DFT results

GGA-PBE gives ordered ScTa0.5Nb0.5Ru2Si2 (space group Pm) a mean atomic volume of 15 Å³ per atom.
PBE+D3(BJ) predicts that ordered Hf0.5Zr0.5Cl4 (space group P2) (remark: doubtful) has a mean atomic volume of 27 Å³ per atom.
r²SCAN predicts that ordered Ga0.4Al0.6As (space group Cm) has a mean atomic volume of 23 Å³ per atom.
GGA-PBEsol gives calcium orthostannate (space group Pbam) a mean atomic volume of 13 Å³ per atom. As measured, it has a volume of 13.02 Å³/atom (diffraction).